Calculated properties

| formula | space group | case | observed | theory | remark | result |
|---|---|---|---|---|---|---|
| WMnP2 | #194 | - | - | AM05 | - | magnetization M 0.37 μB per atom |
| TaNbIr10 | C2/m | - | - | HSE06 hybrid DFT | - | density of states within about 0.4 eV of the Fermi energy 0.458 states/eV per atom; G_Hill 229.2 GPa; modulus of elasticity (Hill average) 568.0 GPa; Voigt-Reuss-Hill Poisson ratio ν_VRH 0.239; polycrystalline longitudinal sound velocity 5.641 km s⁻¹; speed of sound (shear waves, polycrystal) 3.304 km s⁻¹ |
| HCdOF | #31 | - | - | QSGW | - | calculated band gap 5.77 eV |
| Co10MoTa | #148 | - | - | GGA-PBEsol | - | magnetization M 0.81 μB per atom |
| SnHgAg2STe3 | #8 | - | - | PBEsol0 | doubtful | calculated lowest direct band-gap energy E_dir 0.926 eV |
| Pt10Mn2AsP | #139 | spin-polarized, FM | - | DFT-LDA | - | magnetization M 0.64 μB per atom |
| PtFe4Hf | #216 | tetrahedral magnetic structure | - | GGA-PBEsol | - | magnetization M 0.00 μB per atom |
| cubic perovskite BiBaO3 | - | 2 GPa | BiBaO3 (C2/m) at ambient pressure: volume = 16.51 Å³/atom (diffraction) | vdW-DF2 | - | average volume per atom 17.8 A^3/atom |